When the neodymium copper aluminum oxide Nd4CuAl3O12 in No. 2 is calculated with DFT-HSE06 (remark: 4f levels left out), the theoretical band gap is 2.82 eV.
We ran HSE06+D3 on WBSe2S in No. 160 and found that its volume is 16.7 Å³/atom.
When HgGa2S4 in I-42m is calculated with DFT-r2SCAN, the volume is 22.7 Å³/atom. In the lab, HgGa2S4 (I-4) shows a volume of 22.21 Å³/atom (diffraction).
When the rubidium mercury fluoride RbHgF3 in No. 62 is calculated with r2SCAN+rVV10, the bulk modulus is 57 GPa.
We ran DFT-r2SCAN on Cs2Y6Ge5Se7 in P1 and found that its theoretical band gap is 0.00 eV.
We ran DFT-r2SCAN on Hf2CN in No. 194 and found that its formation energy is -1.39 eV/atom.
When YGeO in P4/nmm is calculated with DFT-r2SCAN, the volume is 18.5 Å³/atom.
We ran DFT-r2SCAN on Ti6Ru6OsAl intermetallic in No. 148 and found that its mean energy of a set of vacancies is 3.28 eV.
When BaEr3Ir7Si7 in P4/nmm is calculated with DFT-r2SCAN (remark: 4f moments left out), the magnetic moment is 0.00 μB/atom.
When CuSi17As3 in No. 6 (spin-restricted) is calculated with DFT-r2SCAN, the theoretical band gap is 0.00 eV.
We ran r2SCAN+D4 on BiAs in R3 and found that its volume is 30.6 Å³/atom.
We ran DFT-r2SCAN on the barium tungsten oxide Ba3W2O9 in No. 167 and found that its volume is 14.9 Å³/atom. In experiments on it, the volume is 14.77 Å³/atom (diffraction).
We ran DFT-r2SCAN on NbSbO5 in No. 9 and found that its electron self-trapping energy is 0.10 eV and its depth of the self-trapped electron's level is 1.14 eV.
When Cu5Si2S7 in Cc is calculated with DFT-r2SCAN, the density is 4.07 g/cm³, the energy above competing phases is 8 meV/atom, the cohesive energy is 4.08 eV/atom and the states at Fermi level is 0.53 per eV per atom. Experimentally, Cu5Si2S7 (monoclinic) has a density of 4.1 g/cm³.
We ran DFT-HSE06 on the indium vanadium iodide InVI3 in No. 63 and found that its theoretical band gap is 2.61 eV.
When GeSi4H2I in C2/m is calculated with r2SCAN+rVV10, the shear modulus is 18 GPa and the Young's modulus is 44 GPa.
We ran r2SCAN+U+rVV10 on the (001) surface of Cu(NO3)2 in Pbca and found that its ionization potential is 8.35 eV.
We ran r2SCAN+rVV10, against HSE06's band edges on interstitial H in ZrIBr2 in No. 5 and found that its defect's acceptor level, above the valence-band top is 0.99 eV, its defect's deepest level, from the nearer band edge is 0.07 eV and its formation energy of interstitial H⁺ at the valence-band top is 0.49 eV.
We ran DFT-r2SCAN on the rubidium gadolinium scandium oxide Rb2GdScO4 in No. 13 and found that its bulk modulus is 94 GPa.
We ran r2SCAN+rVV10 on RbKTi4W10Bi2 in P4/nmm and found that its density is 11.30 g/cm³ and its states at Fermi level is 0.41 per eV per atom.
We ran r2SCAN+rVV10 on SbS2 in No. 12 and found that its formation energy is -0.26 eV/atom.
We ran r2SCAN+U on NiBiLaGeO6 in No. 146 and found that its shear modulus is 76 GPa and its Young's modulus is 196 GPa.
We ran DFT-r2SCAN on the (111) face of C15 Laves phase Pd2Ba in No. 227 (alternative termination) and found that its surface energy is 0.85 J/m2.
When In2Zn7As2Se7 in No. 22 is calculated with DFT-r2SCAN, the shear modulus is 29 GPa and the Young's modulus is 75 GPa.